DFT results

With HSE, we obtain for F4 Tl2 Zn1 (I4/mmm, No. 139) a calculated lowest direct bandgap of 4.93 eV and a calculated density of 7.42 g/cc.

Calculations on B2 Ca1 Ge1 O6 (R-3, No. 148) with HSE yield a calculated lowest direct bandgap of 6.94 eV.

With HSE, we obtain for B1 K3 O13 Sb4 (P-1, No. 2) a calculated lowest direct bandgap of 4.07 eV.

With HSE, we obtain for rhombohedral CsPbF3 a calculated lowest direct bandgap of 4.79 eV.

Calculations on Al2 B2 O7 Sn1 (R-3, No. 148) with HSE yield a calculated lowest direct bandgap of 5.08 eV.

Calculations on As2 Hg1 O6 (P63/mcm, No. 193) with r²SCAN yield a calculated lowest direct bandgap of 1.74 eV.

Calculations on PdPt3S4 (Fmmm) with r²SCAN yield a calculated lowest direct bandgap of 0.44 eV.

Calculations on H2 N1 S1 Sb1 (Immm, No. 71) with HSE06+D3 yield a calculated lowest direct bandgap of 0.80 eV and a calculated density of 4.01 g/cc.

Calculations on Ag1 S1 Tl1 (Pnma, No. 62) with HSE06+D3 yield a calculated lowest direct bandgap of 1.43 eV and a calculated density of 8.90 g/cc.

With HSE, we obtain for Rb2LiVO4 (Cmc21) a calculated lowest direct bandgap of 5.69 eV.

Calculations on C1 Ca1 F4 Lu1 N2 Rb1 (Pnma, No. 62) with HSE yield a calculated lowest direct bandgap of 5.61 eV.

Calculations on RbIrPbH6 (F-43m) with r²SCAN yield a calculated lowest direct bandgap of 2.55 eV.

Calculations on I1 S1 Sb1 (Pnma, No. 62) with HSE06+D3 yield a calculated lowest direct bandgap of 2.32 eV, a calculated density of 5.59 g/cc and a ΔE vs. competing phases of -47 meV atom⁻¹. In the lab, I1 S1 Sb1 (Pnma) shows a smallest direct gap of 1.88 eV (paraelectric, along c, 298 K, E parallel to c, absorption edge) and a density of 5.33 g/cm³ (308 K, X-ray).

Calculations on LiBeB4N5 (C2/c) with HSE yield a calculated lowest direct bandgap of 5.23 eV.

With HSE, we obtain for NaAuTe2 (P21/c) a calculated lowest direct bandgap of 0.37 eV.

With r²SCAN, we obtain for Al1 Cl4 Li1 (Pmn21, No. 31) a calculated lowest direct bandgap of 6.25 eV.

Calculations on P1 Te1 Y1 (Pnma, No. 62) with HSE yield a calculated lowest direct bandgap of 0.93 eV and a calculated E_g (with SOC) of 0.36 eV.

With HSE, we obtain for Bi4 O9 Y2 (C222, No. 21) a calculated lowest direct bandgap of 1.91 eV, a calculated E_g (with SOC) of 1.35 eV, a calculated density of 7.82 g/cc and a ΔE vs. competing phases of 63 meV atom⁻¹.

Calculations on Be2SiS4 (I-4) with HSE yield a calculated lowest direct bandgap of 3.54 eV.

Calculations on Ti2CO2 (P-3m1) with HSE yield a calculated lowest direct bandgap of 1.40 eV.

Calculations on ReBO4 (I41/amd) with HSE yield a calculated lowest direct bandgap of 1.39 eV.

Calculations on α-TeO2 with HSE yield a calculated lowest direct bandgap of 4.26 eV and a calculated E_g (with SOC) of 4.09 eV. As measured, it has a smallest direct gap of 3.79 eV (alpha-TeO2 (paratellurite), powder, diffuse reflectance spectroscopy) and an optical gap of 3.5 eV.

With HSE, we obtain for Au2HgAs2 (Cmcm) a calculated lowest direct bandgap of 0.60 eV.

Calculations on Mn1 Ni3 O4 (I4/mmm, No. 139) with r²SCAN+U yield a calculated lowest direct bandgap of 1.94 eV.